Calculated properties

| crystal | symmetry | system | method | result | expt. |
|---|---|---|---|---|---|
| Ga7AlTe3Se5 | P3m1 | +0.75% biaxial strain in the (0001) plane | r2SCAN+D3(BJ) | volume 27.0 Å³ per atom | - |
| PtZrSnSe6 | P312 | - | r2SCAN+rVV10 | hole mass (harmonic mean over directions) 0.421 m_e | - |
| lanthanum yttriate (LaYO3) | P-6m2 | +1.6% (0001) biaxial strain, out-of-plane dimension fixed | r²SCAN | computed smallest direct gap 2.610 eV | - |
| Zr6AlCrO2 | Amm2 | at a pressure of 2 GPa | WC | density of states within about 0.2 eV of the Fermi level 0.727 states/eV per atom | - |
| SrTlO6I | P312 | -3% [1-100] uniaxial strain | SOGGA11 | volume 16.6 Å³ per atom | - |
| MgZn5SiO8 | Immm | - | PBEsol | volume 10.0 Å³ per atom | - |
| Pb3Ti2O5F4 | I4/mmm | - | PBEsol | computed smallest direct gap 2.221 eV | - |
| NdZnPO | R-3m | - | PBEsol | net magnetic moment 0.75 μB per atom | saturation moment per atom = 0.42 μB (trigonal rhombohedral bilayer triangular lattice, single crystal, in a saturating field, magnetization) |